First-principles data

trigonal La₂O₂Se (space group #164) was studied in PBEsol, where its volume equals 20.1 Å³ per atom. In experiments on it, the volume is 20.44 Å³/atom (diffraction). Within BEEF-vdW, orthorhombic As₄GaIn₄P (space group #44) is found to have a volume of 28.2 Å³ per atom. Within HSE06, BaSe2 (space group C2/c) is found to have a mean distance from the Ba site to its 8 nearest neighbours of 3.355 Å. monoclinic hafnium zirconium oxide (HfZr₃O₈) (space group #6) was studied in PBEsol, where its mean electron effective mass equals 0.99 electron masses. BaScSe2 (space group R-3m) was studied in PBEsol, where its resistivity times mean free path, ρλ (mean over directions) equals 18.28 10⁻¹⁶ Ω m², its resistivity times mean free path, ρλ (in the basal plane) equals 17.54 10⁻¹⁶ Ω m², its Poisson's ratio (Hill average) equals 0.259, its longitudinal speed of sound in a polycrystal equals 4.445 km/s, its transverse speed of sound in a polycrystal equals 2.536 km/s and its elastic Debye temperature equals 284.4 K. rhombohedral intermetallic Ru₂Rh (space group #155) was studied in r2SCAN+D3(BJ)+SOC, where its density of states within about 0.2 eV of the Fermi level equals 0.819 states/eV per atom. trigonal B₂InN₃ (space group #156) was studied in PBEsol, where its formation energy equals -0.18 eV per atom. trigonal magnesium copper selenide (MgCu₂Se₂) (space group #164) was studied in SevenNet-0 (machine-learned potential), where its bulk modulus equals 66 GPa. Within PET-OMAD-S (machine-learned potential), Zn2HgAsI3 (space group Pm) is found to have a volume of 33.4 Å³ per atom. triclinic BrCl₂Cu₂HgI (space group #1) (ε_biax = +1.6% in the (001) plane) was studied in HSE06, where its volume equals 28.9 Å³ per atom. tetragonal gold palladium tin antimonide (Au₂Pd₂SnSb) (space group #107) was studied in PBEsol, where its calculated band gap equals 0.00 eV. Within vdW-DF, trigonal SSeZr (space group #156) (under biaxial strain of +3% in the (0001) plane, other dimensions fixed) is found to have an energy relative to the unstrained cell of 18.82 meV/atom and a mean in-plane stress, positive in tension of 3.481 GPa.